According to DFT (PBEsol), Cu2InKO4 (Amm2) has a formation energy from the elements of -0.82 eV atom⁻¹.
At the GFN1-xTB (tight binding) level, B3GaN4 (Imm2) (pressure: 3 GPa) shows a computed band gap of 0.64 eV.
At the DFT (PBEsol) level, SrTi2SnO6 (P4/mmm) (remark: doubtful) shows a CBM effective mass of 0.59 m0.
According to GW (G0W0@PBE), cubic CsSnBr3 (Pm-3m) has a computed minimum direct energy gap of 1.288 eV.
According to DFT (PBE), AsNiP3 (P-1) has a largest local magnetic moment (spin contribution) of 0.000 μ_B.
At the DFT-LDA level, GaIn2O6Sc (R3) (uniaxial strain ε = -1% along [1-100]) (remark: doubtful) shows a direction-averaged hole mass mh (harmonic mean) of 1.880 m0.
According to PBE+U, CoK2Mn2O4 (C2/c) has a computed Eg sampled on the k-grid (possibly larger than the full-zone gap, set to 0 when less than 0.1 eV) of 1.17 eV.
According to DFT (PBE), CsCl-type FeRh has a magnetic moment of 2.13 μB/atom. In experiments on it, the saturation moment per atom is 1.85 μB (CsCl-type, polycrystal, 52.0 at.% Rh; high-temperature ferromagnetic phase, extrapolated to 0 K, magnetization).
At the DFT (PBE) level, KPtIn (F-43m) shows an average DOS within approximately ±0.2 eV of the Fermi level of 0.466 states/eV per atom and a mean Fermi velocity ⟨vF⟩ of 4.547 10⁵ m/s.
According to DFT (PBEsol), AsB2N (Pm) has a computed band gap of 0.00 eV.
At the EAM (force field) level, Co9TaTiW (P3m1) (uniaxial strain ε = -1.2% along [0001]) shows a cell volume per atom of 12.4 Å3/atom.
According to HSE06@PBE, GaIn3O6 (R3) has a computed minimum direct energy gap of 3.198 eV.
At the r2SCAN+rVV10 level, MoSeTe (P-6m2) shows a computed minimum direct energy gap of 0.692 eV.
According to DFT (PBEsol), Cd2S3SeZn2 (P3m1) has a formation energy from the elements of -0.64 eV atom⁻¹.
According to RPBE, B2 MnZn (Pm-3m) (+0.8% biaxial strain in the (001) plane) has a cell volume per atom of 14.5 Å3/atom. Experiment gives unstrained MnZn (Pm-3m) a volume of 14.47 Å³/atom (diffraction).
At the DFT (r2SCAN) level, As2LaPd2 (I4/mmm) ((001)-plane biaxial strain: +1.5%) shows a computed band gap of 0.00 eV. As measured, unstrained As2LaPd2 (ThCr2Si2 type, collapsed tetragonal, I4/mmm) has a band gap of 0 eV (a metal, no gap).
According to DFT-LDA, Zn2SeTe (R3m) (+1% biaxial strain in the (0001) plane) has a cell volume per atom of 25.3 Å3/atom.
According to DFT (PBE), fct CoPt has a magnetic moment of 1.12 μB/atom. Measurements on CoPt (P4/mmm) find a net moment of 1.2 μB/atom.
According to PBE+U, F7RbV2 (Cmmm) has a unit-cell parameter a of 6.379 angstrom, a unit-cell parameter b of 10.66 angstrom and a lattice parameter c of 4.057 angstrom.
According to DFT (r2SCAN), Mo2N3W (P6_3/mmc) has a cell volume per atom of 10.0 Å3/atom.
At the SevenNet-l3i5 (machine-learned potential) level, Y2Mn2O7 (Fd-3m) (+0.75% biaxial strain in the (001) plane) shows a cell volume per atom of 11.7 Å3/atom. When unstrained Y2Mn2O7 (Fd-3m) is measured, the volume is 11.03 Å³/atom (diffraction).
According to MACE-MPA-0 (machine-learned potential), Ge3N8Si2Zr (Pm) has a cell volume per atom of 12.8 Å3/atom.
At the DFT (PBE) level, Fe4MnNi3Pt2 (Pm) (uniaxial strain ε = +0.5% along [010]) shows a unit-cell parameter a of 6.352 angstrom, a unit-cell parameter b of 2.679 angstrom, a lattice parameter c of 7.699 angstrom, a theoretical density of 11.06 g/cm3, an average nearest-neighbour interatomic distance of 2.526 angstrom and a d_min(Ni–first shell) of 2.519 angstrom.
According to r2SCAN+rVV10, MoNbSe4 (P-6m2) ((0001)-plane biaxial strain: +1.5%) has an average DOS within approximately ±0.2 eV of the Fermi level of 0.458 states/eV per atom.
According to AM05, AgGeMnPt (F-43m) has a formation energy from the elements of -0.05 eV atom⁻¹.
At the DFT (PBEsol) level, Al2AsGa2Sb3 (R3m) (-1.5% biaxial (0001) strain at constant perpendicular cell length) shows an average nearest-neighbour interatomic distance of 2.558 angstrom, a d_min(As–first shell) of 2.450 angstrom and a longest As bond length in the first coordination shell of 2.532 angstrom.
At the TPSS level, Fe3Si (Pm-3n) (remark: doubtful: it includes the strain energy of another functional's geometry) shows a formation energy from the elements of -0.28 eV atom⁻¹. When Fe3Si (Fm-3m) is measured, the formation enthalpy is -93.8 kJ/mol, or -0.243 eV/atom (298 K).
At the RPBE level, GeNi4Si (P-6m2) shows a cell volume per atom of 11.8 Å3/atom.
According to DFT (PBEsol), tetragonal HfO2 (uniaxial strain ε = +2% along [001]) (remark: without LO-TO splitting) has an ω_max(Γ) of 669 cm-1. Measurements on unstrained HfO2 (P21/c) find a highest zone-centre phonon of 773 cm⁻¹ (Raman scattering).
According to PW91, a two-dimensional crystal of HfS2Se2Sn has an average DOS within approximately ±0.2 eV of the Fermi level of 0.130 states/eV per atom.
According to DFT-LDA, WMoS4 (R3m) has a direction-averaged hole mass mh (harmonic mean) of 0.640 m0.
According to GFN1-xTB (tight binding), MoS8W3 (R3m) has a computed minimum direct energy gap of 1.969 eV. As measured, Mo0.25W0.75S2 (alloy, P63/mmc) has a band gap of 2.27 eV (1 layer, 300 K, scanning tunnelling spectroscopy).